PET-OMat-S (machine-learned potential) run on MgCdNb2S7 [C2] finished: ΔEf = -0.75 eV/atom
r2SCAN run on A15 Ti3Sb finished: ΔEf = -0.43 eV/atom
PBEsol run on tetragonal Rb2ZrClI5 [I4mm] finished: ΔEf = -1.51 eV/atom
MACE-MPA-0 (machine-learned potential) run on rhombohedral AgCNS [R3m] finished: cell volume per atom = 23.4 A^3/atom [experiment: AgCNS (C2/c): volume = 17.71 Å³/atom (diffraction)]
HSE06 run on MoW2Co [Ama2] finished: ΔEf = 0.21 eV/atom
r2SCAN run on cubic Ra2LuBiO6 [Fm-3m] finished: θD from elastic constants = 381.5 K
PET-OMat-S (machine-learned potential) run on hexagonal NbW4RuC6 [P-6m2] (remark: without LO-TO splitting) finished: highest-frequency Γ mode without LO–TO splitting = 734 cm⁻¹
r2SCAN run on CsRbBi2S4 [C2], +2.4% shear strain between [100] and [010] finished: calculated lowest direct bandgap = 2.229 eV
SOGGA11 run on rhombohedral Mg2SeTe [R-3m], +1% uniaxial strain along [1-100], other dimensions held finished: energy difference ΔE with respect to the unstrained lattice = 0.646 meV atom⁻¹, stress along the uniaxial loading direction (positive for tension) = 1.055 GPa
PBEsol run on TiIr2In [P4/mmm] finished: calculated energy band gap = 0.00 eV
PET-OMat-S (machine-learned potential) run on tetragonal BeTe [P42/mnm] finished: orientation-averaged phonon thermal conductivity at 300 K = 24.00 W/(m K), 300 K lattice thermal conductivity (LTC) transverse to the c axis = 18.69 W/(m K), lattice thermal conductivity κL along c at 300 K = 34.64 W/(m K), isotopically pure lattice thermal conductivity κ_pure at 300 K, averaged over x, y and z = 28.58 W/(m K)
r2SCAN run on orthorhombic FeMn3B2 [Fmm2], -1% biaxial strain in the (001) plane finished: near-Fermi-level density of states (DOS, window half-width ≈ 0.2 eV) = 0.825 states/eV per atom, energy difference ΔE with respect to the unstrained lattice = 2.320 meV atom⁻¹, mean in-plane stress (negative in compression) = -4.912 GPa